Cd4SSe2Te (space group P-4m2) by PET-OMAD-S (machine-learned potential) => volume 28.7 Å³ per atom
PbB2SO2F2 (space group Cm) by r2SCAN+rVV10 => volume 12.5 Å³ per atom
chalcopyrite CuInTe2 by PET-OMAD-S (machine-learned potential) => volume 29.7 Å³ per atom [observed: volume = 29.33 Å³/atom (diffraction)]
BeCd2HgTe4 (space group I-42m) by r²SCAN => volume 31.6 Å³ per atom
TiAuIn2 (space group P4/mmm), -3.6% uniaxial strain along [001] by r²SCAN => volume 19.0 Å³ per atom
Sc2Co4BCSi2 (space group Amm2) by AM05 => volume 11.1 Å³ per atom
TiNbGe (space group P4/nmm) by PET-OMAD-S (machine-learned potential) => volume 16.0 Å³ per atom
Li2MgBr3Cl (space group Amm2) by PBEsol => volume 22.1 Å³ per atom
Pb5Mg2S5Se2 (space group R3m) by MACE-MPA-0 (machine-learned potential) => volume 25.4 Å³ per atom
GeF4 (space group I-43m), at 6 GPa by PBEsol+D3 => volume 12.2 Å³ per atom [observed: GeF4 (I-43m) at ambient pressure: volume = 16.50 Å³/atom (diffraction)]
CdCu2SiSe4 (space group I-42m) by BEEF-vdW => volume 23.7 Å³ per atom
MgCu2Al3 (space group P4/mmm) by LDA => volume 14.4 Å³ per atom
Ti2NiSi2 (space group P4/mbm) by r2SCAN-L => volume 13.8 Å³ per atom
Sn3GeC2Pb2 (space group R3m) by PBEsol => volume 23.1 Å³ per atom
ScIrGa2 (space group Cmcm), at 6 GPa by r²SCAN => volume 16.0 Å³ per atom
CaIn2O4 (space group Cmcm) by r2SCANh => volume 12.5 Å³ per atom
BaAg2SnS2Se2 (space group C2), +2% biaxial strain in the (001) plane by PET-OMat-S+D3(BJ) (machine-learned potential) => volume 26.7 Å³ per atom
Pd7PtIn4 (space group P-1) by HSEsol => volume 16.0 Å³ per atom
W3MoSi2C6 (space group P3m1) by MACE-MPA-0 (machine-learned potential) => volume 11.8 Å³ per atom
RbCsPdC2 (space group P3m1) by r²SCAN => volume 28.2 Å³ per atom
Zr2InAs (space group Cm) by LDA => volume 21.3 Å³ per atom
InGa4Sb5 (space group I-4m2) by PET-OMat-S+D3(BJ) (machine-learned potential) => volume 30.0 Å³ per atom
CaCr2As2 (space group P-3m1) by MS-B86bl (remark: not the ground state) => volume 22.0 Å³ per atom
CaMgGe (space group P4/nmm) by r2SCAN+SOC => volume 23.6 Å³ per atom